Calculated properties

Measurements on GaP (F-43m) find a volume of 20.24 Å³/atom (diffraction). cubic GaP (gallium phosphide) in Pa3̄, no. 205 was studied in r²SCAN, where its volume per atom equals 18.7 Å^3/atom. Measurements on Cs2TeBr6 (Fm-3m) find a volume of 35.85 Å³/atom (diffraction). vacancy-ordered double perovskite Cs₂TeBr₆ was studied in HSE, where its volume per atom equals 39.1 Å^3/atom. Within HSE, W2MoAl7Co in Cm is found to have a volume per atom of 14.4 Å^3/atom. SrCaTi4O10 in P1 was studied in HSE, where its volume per atom equals 13.1 Å^3/atom. rhombohedral La-Ni compound La₂Ni₁₇ in R3̄m, no. 166 was studied in PET-OMat-S (machine-learned potential), where its volume per atom equals 12.9 Å^3/atom. Within GGA-PBEsol, monoclinic LaSrAsSe in P2₁/m, no. 11 is found to have a volume per atom of 29.4 Å^3/atom. HfZrO2Se2 in Pmm2 (at 2.5 GPa) was studied in PET-MAD-S 1.6+D3(BJ) (machine-learned potential), where its volume per atom equals 19.2 Å^3/atom. NiAgCu2 in P2/m (-1% biaxial strain in the (100) plane) was studied in SevenNet-0 (machine-learned potential), where its volume per atom equals 13.1 Å^3/atom.